At the hybrid DFT (HSE06) level, SnPb2MgTe3S (space group Pm) shows a calculated band gap of 0.54 eV.
At the GW (G0W0 from r²SCAN) level, ordered Zn0.5Cd0.5S0.5Se0.5 (space group Pmc21) shows a calculated band gap of 2.41 eV. As measured, Zn0.5Cd0.5S0.5Se0.5 (wurtzite, P63mc) has a band gap of 2.45 eV (film, 300 K, optical transmission).
According to optB88-vdW, Si2GeSn (space group Fmm2) has a calculated band gap of 0.00 eV.
According to HISS, Pb3SnCaS5 (space group Imm2) has a calculated band gap of 1.18 eV.
According to GW (G0W0 from HSE06), GaAs (space group P42/mnm) (biaxially strained by +1.2% in the (001) plane) has a calculated band gap of 1.37 eV. Experiment gives unstrained GaAs (phase not stated) a band gap of 1.43 eV (near room temperature).
According to hybrid DFT (HSE06), VIr2Zn (space group P4/mmm) (+1% biaxial strain in the (001) plane) has a calculated band gap of 0.00 eV.
At the DFT (PBEsol) level, ZnSiN2 (space group R-3m) (under an applied pressure of 4 GPa) shows a calculated band gap of 2.31 eV.
At the DD-r²SCANH level, ScY3S6 (space group Cm) shows a calculated band gap of 3.23 eV.